Simulation summary

SevenNet-l3i5+D3(BJ) (machine-learned potential) run on Li2 Nb1 O6 Ta1 [R3, No. 146], (0001) plane strained biaxially by -2% finished: cell volume per atom = 10.4 Å³ per atom
DFT-PBEsol run on Cu2 K1 O4 Rb1 [Amm2, No. 38], (001) plane strained biaxially by +1.6% finished: computed minimum direct band gap = 1.196 eV
HSE06@PBE run on Cd2 S2 Se1 Zn1 [P3m1, No. 156], (0001) plane strained biaxially by +1.5% finished: computed minimum direct band gap = 1.636 eV
LAK run on WSbO4 [I41/a] (remark: doubtful: it includes the strain energy of another functional's geometry) finished: E_form = -1.70 eV atom⁻¹
DFT-r2SCAN run on C1 Cs1 N1 [Amm2, No. 38] finished: mh* (harmonic average over directions) = 1.990 mₑ
DFT (LDA) run on Co1 Ru3 Si4 [Pm, No. 6] finished: net spin moment = 0.04 μ_B/atom
DFT-PBE run on B2 Co1 Pt1 [I-4m2, No. 119] finished: mean density of states in a window of roughly ±0.2 eV centred on EF = 0.281 states/eV per atom
DFT-PBE run on Al1 As1 Bi1 Ga1 [Pmm2, No. 25], [001] axis strained by +2%, remaining dimensions unchanged finished: avg. NN distance rNN = 2.610 angstrom, minimum distance from As to its nearest neighbors = 2.556 angstrom, maximum first-shell bond length around arsenic = 2.580 angstrom
DFT-PBEsol run on Ga1 In4 P3 Sb2 [R3m, No. 160] finished: cell volume per atom = 27.8 Å³ per atom
HSE06@PBE run on SnSiO4 [C2221] finished: computed minimum direct band gap = 4.859 eV
DFT-PBEsol run on Al1 Ga2 In1 O6 [Cm, No. 8] finished: cell volume per atom = 10.7 Å³ per atom
AIREBO (force field) run on C, sheet, +2% biaxial strain in its plane finished: elastic strain energy = 25.73 meV per atom, average in-plane stress (tensile positive) = 7.691 N/m
LAK run on barium hexaboride (BaB6) [Pm-3m, No. 221] finished: cell volume per atom = 11.3 Å³ per atom [expt.: volume 11.11 Å³/atom (diffraction)]
SevenNet-0 (machine-learned potential) run on ZrTiN2 [P4/mmm] finished: elastic constant C44 = 75.58 GPa, Poisson's ratio νH in the Hill approximation = 0.314, longitudinal wave velocity of the polycrystalline aggregate = 8.232 km/s, transverse sound velocity vt of the polycrystalline aggregate = 4.289 km/s, elastic Debye temperature θD = 640.5 K
mBJ run on Cd1 Co1 F4 [Cmmm, No. 65] finished: net spin moment = 0.50 μ_B/atom
PBEsol+SOC run on Cd3 S2 Se1 [P-3m1, No. 164] finished: computed bandgap energy = 0.00 eV
DFT-PBEsol run on Al1 As1 In1 Sb1 [Pmm2, No. 25] finished: lowest zone-centre optic mode frequency (negative when imaginary) = 53.65 cm-1
PBE+U run on B2 Mn3 O8 Ti1 [Pmc21, No. 26] finished: E_form = -2.65 eV atom⁻¹
AM05 run on ordered Sn0.5Ge0.5Te [P4/mmm, No. 123], (001) plane strained biaxially by +1% finished: cell volume per atom = 29.2 Å³ per atom
DFT-PBE run on N4 Nb1 Ta2 Zr1 [P3m1, No. 156] finished: E_form = -0.86 eV atom⁻¹
DFT-PBE run on phenacite-type germanium(IV) nitride, -1.5% biaxial strain in (0001), no Poisson relaxation finished: conduction-band effective mass = 0.25 mₑ
DFT-PBE run on Au1 Cu3 Sn4 [C2/m, No. 12], (001) plane strained biaxially by -2.25% finished: cell volume per atom = 20.4 Å³ per atom
DFT-PBEsol run on Hf1 N3 Nb1 Zr1 [I4mm, No. 107], (110) plane strained biaxially by +1% (remark: doubtful: the average over energy may be far from the value at the Fermi level itself, and can even change the other way) finished: mean density of states in a window of roughly ±0.2 eV centred on EF = 0.358 states/eV per atom
MACE-MPA-0 (machine-learned potential) run on β1-trinickel silicide finished: longitudinal wave velocity of the polycrystalline aggregate = 6.565 km/s, transverse sound velocity vt of the polycrystalline aggregate = 3.507 km/s, elastic Debye temperature θD = 528.1 K